{"formula": "ordered In0.5Ga0.5N", "sg": "#31", "case": "(100) face, 6.8 Å film", "xc": "GGA-PBEsol", "conduction band minimum below the vacuum level [eV]": 4.70}
{"formula": "Ga2In2P3As", "sg": "#160", "case": "(11-20) face, 8.2 Å film", "xc": "PBE+D3", "conduction band minimum below the vacuum level [eV]": 3.92}
{"formula": "ordered InSe0.5S0.5", "sg": "#186", "case": "freestanding sheet, 2 layers", "xc": "PBE+D3(BJ)", "remark": "doubtful", "conduction band minimum below the vacuum level [eV]": 4.51}
{"formula": "ZnCdSSe", "sg": "#156", "case": "(11-20) face, 6.2 Å film", "xc": "PW91", "conduction band minimum below the vacuum level [eV]": 4.01}
{"formula": "Zr2Hf2Se3S5", "case": "freestanding sheet", "xc": "HSE06@PBE", "conduction band minimum below the vacuum level [eV]": 4.79}
{"formula": "InCl", "sg": "Cmcm", "case": "(100) surface, 6.4 Å film", "xc": "GGA-PBEsol", "conduction band minimum below the vacuum level [eV]": 3.56}
{"formula": "zinc-blende ZnS", "sg": "F-43m", "case": "(110) surface, 17.0 Å film", "xc": "GGA-PBEsol", "conduction band minimum below the vacuum level [eV]": 3.76, "expt.": "electron affinity 3.8 eV ((110) face, photoemission ionisation energy minus band gap)"}
{"formula": "ordered InAs0.8Sb0.2", "sg": "#119", "case": "(100) face, 6.6 Å film", "xc": "LDA", "conduction band minimum below the vacuum level [eV]": 4.65}